ReP₃ in Pnma by HSE06 -> theoretical min. direct gap 0.55 eV
KBa₂NbS₄F₂ in P1̄ by r2SCAN+rVV10 -> modulus of rigidity 6 GPa, modulus of elasticity 17 GPa
BaPtAs in P6₃/mmc by isotropic Eliashberg theory in PBEsol -> superconducting critical temperature Tc from the isotropic Eliashberg equations 5.9 K
PbSnS2 in R-3m by r2SCAN+rVV10 -> volumetric mass density 6.43 g/cc, energy relative to the most stable decomposition products 53 meV/atom, energy of cohesion 3.73 eV/atom [experiment: PbSnS2 (teallite, Pnma): density = 6.36 g/cm³]
ScCuAsI in P3̄m1 by r2SCAN -> net spin moment 0.00 μB/atom
CaSnI4 in Pmma by r2SCAN -> electron DOS mass 1.37 m₀, minimum directional electron effective mass 0.08 m₀, splitting between the lowest and next conduction bands at the conduction band minimum 1.43 eV, hole DOS mass 0.95 m₀, smallest principal effective mass of holes 0.33 m₀, hole effective mass in the heaviest direction 0.95 m₀
LiScSn₂ in P4/mmm by r2SCAN -> volume 21.4 Å^3/atom
SrPd2Zn2 in I4/mmm by r2SCAN -> volumetric mass density 7.20 g/cc, energy relative to the most stable decomposition products 51 meV/atom, energy of cohesion 3.15 eV/atom, DOS at EF 0.31 per eV per atom
LiBF₄ (lithium tetrafluoroborate) in P6₃ by r2SCAN+rVV10 -> volume 14.8 Å^3/atom [experiment: LiBF4 (P3121): volume = 12.67 Å³/atom (200 K, diffraction)]
RbAcSiSe4 in P21/m by r2SCAN+rVV10 -> theoretical Eg 2.69 eV
LiHgBi in F4̄3m by r2SCAN -> energy relative to the most stable decomposition products 13 meV/atom, DOS at EF 0.12 per eV per atom
La₃Au in P4/mmm by r2SCAN -> largest atom-resolved magnetic moment 0.30 μ_B, magnetic polarization J 0.11 T, absolute value of the spin polarization at EF 17 %, E(lowest non-FM order) − E(FM) 8 meV per magnetic atom
PrMoC2 in Pnma by r2SCAN -> Fermi velocity (RMS average) 3.92 10⁵ m/s
CdPoF₆ in R3̄ by r2SCAN -> volumetric mass density 5.34 g/cc, energy of cohesion 3.42 eV/atom
WO₃ (tungsten(VI) oxide) in R3 by G0W0 with the Bethe-Salpeter equation (from r2SCAN) -> theoretical Eg^opt (G0W0+BSE) 3.25 eV, lowest G₀W₀-BSE excitation energy at Q = 0 3.25 eV, theoretical exciton binding energy included in the optical gap 0.38 eV [experiment: WO3 (P21/c): band gap = 2.8 eV (approximate)]
CaHgCl₄ in P1̄ by r2SCAN+rVV10 -> ω_max(Γ) without LO-TO splitting 285 cm-1, Raman shift of the strongest line from 120 to 400 cm⁻¹ 239 cm-1, scattering efficiency S of the strongest band at Raman shifts from 120 to 400 cm⁻¹ 471.1 10⁻⁹ per cm and steradian, Raman efficiency summed over all non-longitudinal modes between 120 and 400 cm⁻¹ 681.6 10⁻⁹ per cm and steradian, Raman peak area ratio A(strongest, 120–400 cm⁻¹)/A(total above 50 cm⁻¹) for non-LO modes 51 %
Mn₂SbTe in P6̄m2 by r2SCAN (remark: the magnetic order is undecided) -> largest atom-resolved magnetic moment 4.21 μ_B, magnetic polarization J 0.00 T, absolute value of the spin polarization at EF 0.0 %, E(lowest non-FM order) − E(FM) -2 meV per magnetic atom
KIO3 in R3c by r2SCAN -> εs 9.3 [experiment: KIO3 (P1): static permittivity = 16.85 (298 K, at 2 MHz)]
Li₁₁Si₆As₅Te₂₂ in C2 by r2SCAN+rVV10 -> volume 27.0 Å^3/atom
Rb6ZnTe4 in P63mc by r2SCAN+rVV10 -> maximum thickness-mode coupling k_t² for longitudinal bulk acoustic waves 12.1 %, highest longitudinal piezoelectric charge constant 53.2 pC/N, largest e33 over all crystal orientations 0.39 C/m², maximum effective transverse piezoelectric coefficient e31,f 0.44 C/m², maximum longitudinal piezoelectric voltage coefficient 579.8 mV m/N, (e31,f²/ε)_max 2.6 GPa
TlIrI₆ in R3̄m by r2SCAN with spin-orbit coupling -> energy gap at the r²SCAN level with spin–orbit interaction 0.37 eV, r2SCAN topological gap 0.00 eV
NaGe₆As₆ in C2/m by r2SCAN+rVV10 -> volume 23.5 Å^3/atom
Li₄MoO₅ in P1̄ by r2SCAN -> CV per unit volume at 298 K (r²SCAN, harmonic) 3.49 MJ/(m³·K)
Cs₃AgO₂ in P4₂/mnm by r2SCAN -> formation energy per atom -1.03 eV/atom